{"compound": "ZnIn2Se4", "space_group": "I-4", "method": "r²SCAN+rVV10", "E_form [eV atom⁻¹]": -0.73}
{"compound": "Ge11Si6", "space_group": "R-3m", "method": "HSE06 hybrid DFT", "computed minimum direct energy gap [eV]": 1.65, "computed band gap including spin-orbit coupling [eV]": 1.65, "theoretical density [g/cm³]": 3.77, "energy above the convex hull of competing phases [meV per atom]": 52}
{"compound": "BaCuSb", "space_group": "P63/mmc", "method": "r2SCAN meta-GGA", "atomic volume [Å³ per atom]": 29.2}
{"compound": "V3(BO3)2", "space_group": "Pnnm", "system": "neutral Va(V) center, V-rich", "method": "r²SCAN+U", "energy of formation [eV]": 1.32}
{"compound": "Ta4Ir5Ga", "space_group": "P2/m", "method": "r2SCAN meta-GGA", "atomic volume [Å³ per atom]": 15.6}
{"compound": "lutetium oxyfluoride", "space_group": "P4/nmm", "method": "r2SCAN meta-GGA", "net magnetization [μB per atom]": 0.00}
{"compound": "Ga2AlGe3As3O18", "space_group": "P321", "method": "r²SCAN+rVV10, averaged at 300 K", "avg. m_h* [m₀]": 1.50}
{"compound": "PdPtIn2", "space_group": "Fm-3m", "method": "r2SCAN meta-GGA", "theoretical density [g/cm³]": 12.56, "energy above the convex hull of competing phases [meV per atom]": 60, "E_coh [eV atom⁻¹]": 4.19, "DOS at E_F [per eV per atom]": 0.31}
{"compound": "Bi2ZrO4Se", "space_group": "P4/mmm", "method": "r2SCAN meta-GGA", "shear modulus of elasticity [GPa]": 53, "E [GPa]": 139}
{"compound": "Ir2TeS3", "space_group": "Pnma", "method": "HSE06 hybrid DFT", "computed band gap [eV]": 1.26}
{"compound": "nickel selenate", "space_group": "Cmcm", "experimental value": "volume 11.58 Å³/atom (diffraction)", "method": "r²SCAN+rVV10", "atomic volume [Å³ per atom]": 11.4}
{"compound": "Ti3C", "space_group": "R-3m", "method": "DFT (PBEsol)", "E_form [eV atom⁻¹]": -0.51}